DFT results

Ru2Cu2Co [Immm], on the lattice of Ru2Rh2Co
functional: HSE06 hybrid DFT
net magnetization: 1.20 μB per atom

Sc2 Te4 Ti1 [Cmmm], in the Sc₂HfTe₄ lattice
functional: DFT (PBEsol)
net magnetization: 0.15 μB per atom

manganese diselenide [P6₃/mmc], in the VSe₂ lattice
functional: rVV10
net magnetization: 0.77 μB per atom
lab value: MnSe2 (P-3m1): saturation moment per atom = 1.3 μB (monolayer, film, approximate, MBE-grown on GaSe-seeded GaAs)

CsCl-type MnPd
functional: DFT (PBEsol)
remark: not the ground state
net magnetization: 2.19 μB per atom

Ca1 Mn1 O8 S2 [C2/m]
functional: r2SCAN+SOC
net magnetization: 0.42 μB per atom

Fe1 Mn1 [Cmmm]
functional: DFT (PBEsol)
remark: doubtful
net magnetization: 0.00 μB per atom

Cd2 Cl1 I5 Mn1 [Cm], uniaxial [100] strain of -1.5%
functional: LDA+U
net magnetization: 0.56 μB per atom

Fe2CoGe [P4/mmm], -0.5% biaxial strain in the (100) plane
functional: HISS
net magnetization: 2.01 μB per atom
lab value: unstrained Fe2CoGe (F-43m): saturation moment per atom = 1.35 μB (polycrystal, 5 K, SQUID magnetometry at 5 T)

Fr2MoOI5 [I4mm], -3% uniaxial strain along [110]
functional: HSE06 hybrid DFT
remark: not the ground state
net magnetization: 0.11 μB per atom

Co2 Mg1 Ta1 [P4/mmm], under biaxial strain of -0.8% in the (001) plane
functional: r2SCAN+rVV10
net magnetization: 0.32 μB per atom

Mn4 Pd3 Pt1 [I4/mmm], -3.6% [100] uniaxial strain, lateral dimensions fixed
functional: r2SCAN meta-GGA
net magnetization: 0.00 μB per atom

Ni1 Ta3 [Pm3̄n], in the Ta₃Pd lattice
functional: DFT (PBEsol)
net magnetization: 0.00 μB per atom

Co2 Sb2 Ti1 V1 [P4̄m2]
functional: optB86b-vdW
net magnetization: 0.17 μB per atom

I6 Mn1 Sr2 [P3̄1m]
functional: HISS
net magnetization: 0.56 μB per atom

Co1 Hf1 Mo1 Ti1 [P4mm]
functional: r2SCAN meta-GGA
net magnetization: 0.13 μB per atom

Mo1 S4 Te1 [P2/m], under biaxial strain of +3% in the (100) plane
functional: optB88-vdW
net magnetization: 0.33 μB per atom

Au1 Cr2 Ni3 Pd2 [Fmmm]
functional: DFT (PBEsol)
net magnetization: 0.67 μB per atom

Ni2 Si2 V1 [I4/mmm]
functional: DFT (PBEsol)
net magnetization: 0.19 μB per atom

Fe5Ga [Cmmm], -0.8% biaxial strain in the (001) plane
functional: MS-PBEl
net magnetization: 2.05 μB per atom

L10 NiFe [P4/mmm], +1.2% shear strain between [001] and [100]
functional: r2SCAN+SOC
net magnetization: 1.77 μB per atom
lab value: unstrained NiFe (alloy, Fm-3m): saturation moment per atom = 1.64 μB (magnetic induction)

NiC2N2S2 [P-1]
functional: HSE06 hybrid DFT
net magnetization: 0.00 μB per atom

Ag2 Fe1 S4 Si1 [Fmm2]
functional: rev-vdW-DF2
net magnetization: 0.00 μB per atom

Zr2TiFe3 [R-3m]
functional: mTASK
remark: doubtful
net magnetization: 0.60 μB per atom

VRhSb [F-43m]
functional: SCAN
net magnetization: 0.33 μB per atom